{"compound": "Pd2Si2Zn", "space_group": "No. 12", "method": "r²SCAN+D3(BJ)-ATM", "calculated energy gap [eV]": 0.00}
{"compound": "Ag2BaGe2", "space_group": "No. 139", "system": "(100) surface plane, 4.6 Å film", "method": "optPBE-vdW", "calculated energy gap [eV]": 0.00}
{"compound": "gamma-copper monoiodide", "method": "GGA-PBEsol", "calculated energy gap [eV]": 1.17, "experimental value": "band gap = 3.0 eV"}
{"compound": "ordered In0.2Al0.8As0.8Sb0.2", "space_group": "No. 44", "method": "B1WC", "calculated energy gap [eV]": 1.31}
{"compound": "AgF4Mg", "space_group": "No. 14", "system": "(001) surface plane, 8.1 Å film", "method": "HSE", "calculated energy gap [eV]": 0.00}
{"compound": "BaInSr", "space_group": "No. 216", "system": "(110) surface plane, 14.4 Å film", "method": "HSE", "calculated energy gap [eV]": 0.00}
{"compound": "CaY2Zn2", "space_group": "No. 127", "method": "DFT-LDA", "calculated energy gap [eV]": 0.00}
{"compound": "zinc-blende beryllium monoxide", "system": "(110) surface plane, 8.1 Å film", "method": "HSE", "calculated energy gap [eV]": 7.35, "experimental value": "bulk BeO (wurtzite, P63mc): band gap = 10.59 eV"}
{"compound": "InPS3", "space_group": "No. 71", "method": "HSE", "calculated energy gap [eV]": 2.47}
{"compound": "LaPd2Zr", "space_group": "No. 123", "system": "(110) surface plane, 7.1 Å film", "method": "HSE", "calculated energy gap [eV]": 0.00}
{"compound": "La2AlSi", "space_group": "Amm2", "system": "(010) surface, 9.0 Å film", "method": "r²SCAN", "calculated energy gap [eV]": 0.00}
{"compound": "Cl2Fr4O", "system": "(100)-oriented film, about 14 Å thick (on the ordered crystal's own axes), with Cs for the outermost Fr", "method": "GGA-PBEsol", "calculated energy gap [eV]": 0.45}
{"compound": "Cu2Ga2S3Se2Zn", "space_group": "No. 8", "method": "DFT-LDA", "calculated energy gap [eV]": 0.18}
{"compound": "CaIrO3-type magnesium metagermanate", "system": "(110) surface plane, 10.8 Å film", "method": "r²SCAN+rVV10", "calculated energy gap [eV]": 2.70, "experimental value": "bulk MgGeO3 (Pbca): optical gap = 5.68 eV (polycrystal, 295 K, diffuse reflectance)"}
{"compound": "ordered Mg0.2Cd0.8Se", "space_group": "No. 82", "system": "(100) surface plane, 19.1 Å film", "method": "GGA-PBEsol", "calculated energy gap [eV]": 0.57}
{"compound": "Pb4SSe3SnTe", "space_group": "No. 6", "method": "HSE", "calculated energy gap [eV]": 0.34}
{"compound": "CGeTi3", "space_group": "No. 63", "method": "HSE", "calculated energy gap [eV]": 0.00}
{"compound": "FPRaZn", "space_group": "No. 129", "system": "(101) surface plane, 7.6 Å film", "method": "HSEsol+SOC", "calculated energy gap [eV]": 1.78}
{"compound": "CrO4Sc", "space_group": "No. 141", "system": "(110) surface plane, 4.8 Å film", "method": "PBEsol+SOC", "remark": "doubtful: the gap is so narrow that the bands may be crossed or inverted", "calculated energy gap [eV]": 0.03}
{"compound": "Au2MgMn", "space_group": "No. 123", "method": "PBEsol+SOC", "calculated energy gap [eV]": 0.00}
{"compound": "ordered Sc2Al0.5In0.5Si2", "space_group": "No. 83", "method": "AM05", "calculated energy gap [eV]": 0.00}
{"compound": "SbSe4Sn2", "space_group": "No. 43", "system": "(100) surface plane, 6.9 Å film", "method": "GGA-PBEsol", "calculated energy gap [eV]": 0.00}
{"compound": "Ag8Al", "space_group": "No. 139", "system": "(100) surface plane, 8.5 Å film", "method": "HISS", "calculated energy gap [eV]": 0.00}
{"compound": "CrGe2", "space_group": "No. 62", "system": "(001) surface plane, 12.3 Å film", "method": "DFT-LDA", "calculated energy gap [eV]": 0.00}